Compound; Symmetry; System; observed; Method; E_vac − E_F [eV]
NaCl-type RuH; -; (100) slab; -; DFT-r2SCAN; 5.1
LaPd2Sb2; P4/nmm; (100) surface; -; DFT-r2SCAN; 4.2
kagome SnFe; -; (10-10) slab; SnFe (hexagonal kagome (alternating Fe3Sn and Sn2 layers), P6/mmm): work function = 4.1 eV (film, (0001) face, secondary electron cut-off photoemission); DFT-r2SCAN; 4.3
HfCrSi; Pnma; (110) surface; -; DFT-r2SCAN; 4.0